Crystal, Symmetry, System, Functional, Remark, Result, experimental value
InSb3Se3Te3, -, "two-dimensional structure, in the BiSb3Se3Te3 lattice", rVV10, doubtful, E_vac − E_CBM 5.0 eV, -
HfVO4, "Pc, No. 7", +1% isotropic strain within the (001) plane, PBEsol, -, longest center-to-vertex distance in the V coordination polyhedron 2.259 Å; (001) out-of-plane strain -0.839 %, -
HfCrNbN3, "I4mm, No. 107", -, PET-OMat-S (machine-learned potential), -, formation energy from the elements -1.1 eV/atom, -
NaNbSeS, P-6m2, -1.5% uniaxial strain along [0001], HSE06, "doubtful: the step to a band edge, which was taken from another method's bands, may not hold here", computed bandgap energy 1.1 eV, -
NaCuO, "I4/mmm, No. 139", "under biaxial strain of -3.6% in the (001) plane, other dimensions fixed", SevenNet-0 (machine-learned potential), -, energy difference ΔE with respect to the unstrained lattice 17.39 meV per atom; average in-plane stress (tensile positive) -5.449 GPa, -
CdZn3S3Se, "P3m1, No. 156", -, PBEsol, -, direction-averaged hole mass mh (harmonic mean) 0.339 m₀; Hill shear modulus 26.13 GPa; Young's modulus E in the Hill approximation 69.62 GPa; c11 104.3 GPa; c12 52.83 GPa, -
GeSi2, "P3m1, No. 156", under uniaxial strain of +1% in the [0001] direction, GW (G₀W₀@PBE), -, computed direct band gap 1.798 eV, -
scandium tantalate, "I-4m2, No. 119", -, LDA, -, computed bandgap energy 2.7 eV, -
ordered Si0.5Ge0.25Sn0.25, "R3m, No. 160", -, PBE, -, formation energy from the elements 0.1 eV/atom, -
Mg3V5Fe, "C2, No. 5", -, PBE, -, net magnetization 0.1 μB/atom, -
CuCd4As3, "P-6m2, No. 187", -, rSCAN, doubtful: it includes the strain energy of another functional's geometry, formation energy from the elements 0.1 eV/atom, -
yttrium scandate, "P6_3/mmc, No. 194", +3% isotropic strain within the (0001) plane, HSE06, -, computed bandgap energy 4.9 eV, "YScO3 (phase not stated): band gap 5.8 eV (film, co-sputtered on Ge)"
Ga4Al4NP7, "Cm, No. 8", -, PET-OMAD-S (machine-learned potential), -, formation energy from the elements -0.4 eV/atom, -
Al2Ni, P-3m1, -, LDA, -, density of electronic states g(E) within roughly 0.2 eV on either side of the Fermi level 0.372 states/eV per atom; average vF 6.457 10⁵ m/s, -
Bi2Te3-type diindium tritelluride, -, +1.2% isotropic strain within the (0001) plane, PBE+D3(BJ), -, mean atomic volume 30 Å³ per atom, unstrained In2Te3 (F-43m): volume 35.18 Å³/atom (diffraction)
FeSe, Cmme, -1.5% uniaxial strain along [010], rev-vdW-DF2, -, net magnetization 0.0 μB/atom, -
La5Si5I3, C2/m, -1% biaxial strain in the (001) plane, PBEsol, -, mean atomic volume 28 Å³ per atom, -
KBiO2, "R-3m, No. 166", -, LDA, -, computed direct band gap 1.660 eV, -
Li2TiWO6, R3, -, PW91, -, mean atomic volume 11 Å³ per atom, -
thallium bismuth selenide, "R-3m, No. 166", -, r2SCAN, -, direction-averaged hole mass mh (harmonic mean) 0.169 m₀; Tm 1011 K, melting point 720 °C
delta-AuSn, -, under uniaxial strain of -1% in the [11-20] direction, PBEsol, -, lowest optical phonon frequency at Γ (imaginary shown as negative) 53.58 cm^-1, -
orthorhombic barium orthosilicate, -, -, PBEsol, doubtful, direction-averaged hole mass mh (harmonic mean) 2.738 m₀, -
ordered Ge0.5Si0.5C, "I-42d, No. 122", -, MS2, doubtful: it includes the strain energy of another functional's geometry, formation energy from the elements 0.1 eV/atom, -
HfTi2V2N5, "R-3m, No. 166", under uniaxial strain of -0.8% in the [0001] direction, r2SCAN, -, mean atomic volume 10 Å³ per atom, -